Simulation summary

crystal  space group  case  theory  result  experiment
Al  Fm-3m  +1% uniaxial strain along [001]  DFT (r2SCAN)  D(E) averaged from about 0.2 eV below to about 0.2 eV above EF 0.365 states/eV per atom; average Fermi velocity 14.98 10⁵ m/s; ħω_p (directional average) 12.33 eV; basal-plane Drude plasma energy ħω_p 12.28 eV; unscreened plasma frequency along c 12.42 eV; direction-averaged ρλ 5.381 10⁻¹⁶ Ω m²  unstrained Al (Fm-3m): plasma energy 15 eV, plasma energy 12.5 eV (Drude fit to optical data), product of resistivity and mean free path 7.6 10⁻¹⁶ Ω m² (single crystal, by Fuchs' model, residual resistivity against thickness); unstrained Al (fcc, Fm-3m): plasma energy 14.75 eV (optical)
GaTi2  P6_3/mmc, #194  -1.5% isotropic strain within the (0001) plane  PBE+SOC  D(E) averaged from about 0.2 eV below to about 0.2 eV above EF 1.079 states/eV per atom  -